DFT results

When Y₆InBiC₂ (Fm-3m) is calculated with BEEF-vdW, the density of states N(E) averaged over approximately E_F ± 0.4 eV is 0.467 states/eV per atom and the highest Γ-point phonon frequency of the simulation cell is 446.4 1/cm.
We ran TASK on ordered AuAlSe₀.₅S₁.₅ (Cm) (on the lattice of Au2Ga2SeS3) and found that its calculated band gap E_g is 2.8 eV.
When Mn₂AlGe (I4mm) (+2% uniaxial strain along [110]) is calculated with r2SCAN, the lowest zone-center optical phonon frequency (negative if imaginary) is 111.0 1/cm.
We ran MS-B86bl on Ba₂SiSe₅ (Cm) and found that its atomic volume is 32 Å^3/atom.
When Li2YBiTe4 (P2/m) is calculated with HSE06, the a-axis length is 7.486 Å, the b is 4.352 Å, the lattice constant c is 7.570 Å, the crystal density is 5.879 g/cm³, the ⟨d_NN⟩ is 3.052 Å and the conventional unit cell angle β is 109.7 deg.
When γ-Si₃N₄ (Fd-3m) is calculated with HSE06, the a-axis length is 7.711 Å, the crystal density is 4.064 g/cm³, the ⟨d_NN⟩ is 1.799 Å and the average distance from Si to its 4 nearest neighbors is 1.838 Å. Experiment gives it a = 7.8 Å (γ, powder, X-ray diffraction) and a density of 3.93 g/cm³ (cubic spinel, approximate, high-pressure phase metastable at ambient pressure).
We ran PBEsol on Mg4IrCuGe2 (P-6m2) and found that its bulk modulus B is 87 GPa.
We ran AM05 on β1-Cu₃Al (Fm-3m) and found that its lowest zone-center optical phonon frequency (negative if imaginary) is 163.7 1/cm.
When KAgC₂ (P4/mmm) (-2.25% biaxial strain in the (110) plane) is calculated with HISS, the calculated band gap E_g is 3.6 eV.
We ran HISS on Ta₅W (P-1) and found that its atomic volume is 18 Å^3/atom.
We ran r²SCAN-L on BeZnS₂ (R3m) (+0.8% biaxial strain in the (0001) plane) and found that its atomic volume is 17 Å^3/atom.
We ran PBEsol on ZrHfZn (I4mm) and found that its atomic volume is 19 Å^3/atom.
When TiRhAl (P6₃/mmc) is calculated with LDA (remark: doubtful: it includes the strain energy of another functional's geometry), the E_form is -0.8 eV atom⁻¹.
We ran PBEsol on YNiCu (P-6m2) and found that its ρλ perpendicular to the c-axis is 10.19 10⁻¹⁶ Ω m² and its ρ × λ parallel to the c axis is 13.62 10⁻¹⁶ Ω m².
We ran HSE12 on YNbO₄ (C2/m) and found that its calculated E_g^dir is 5.931 eV. In the lab, YNbO4 (C2/c) shows a band gap of 4.4 eV (transmittance).
When NiCu2 (I4/mmm) is calculated with BEEF-vdW, the atomic volume is 12 Å^3/atom.
We ran AM05 on Heusler MnCo₂Si (Fm-3m) and found that its density of states N(E) averaged over approximately E_F ± 0.2 eV is 0.306 states/eV per atom, its avg. Fermi velocity v_F is 5.081 10⁵ m/s, its spin polarization P close to the Fermi level is 92.19 % and its largest local spin magnetic moment μ_spin is 2.926 μB. Measurements on it find an ordered moment of 3.57 μB (Heusler, for Mn).
We ran rev-vdW-DF2 on La₂GaAl₂Ge (P-6m2) (+1% biaxial strain in the (0001) plane) and found that its atomic volume is 24 Å^3/atom.
We ran r2SCAN on TiRu3C (Pm-3m) and found that its atomic volume is 13 Å^3/atom.
When TeSe₂ (C2/m) (+2% uniaxial strain along [001]) is calculated with HSE06+D3(BJ), the calculated band gap E_g is 0.3 eV.
When NbVC (P4/nmm) is calculated with PET-MAD-S 1.6 (machine-learned potential), the C44 is 118.9 GPa, the Hill-averaged Poisson ratio is 0.258, the aggregate compressional wave velocity V_P is 7.750 km/s, the speed of sound (shear waves, polycrystal) is 4.423 km/s and the θ_D from elastic constants is 636.3 K.
We ran r2SCAN on SnAs (P6₃/mmc) (remark: doubtful) and found that its avg. Fermi velocity v_F is 10.36 10⁵ m/s.
When CoSb₂ (I4/mcm) is calculated with PBEsol, the lowest zone-center optical phonon frequency (negative if imaginary) is 73.96 1/cm.
When AlB₂N₃ (Cm) (-2% uniaxial strain along [100]) is calculated with r²SCAN+rVV10, the lowest zone-center optical phonon frequency (negative if imaginary) is 154.7 1/cm, the average lattice thermal conductivity at 300 K is 206.7 W/m·K and the average κ_L at 300 K (isotopically pure) is 217.1 W/m·K.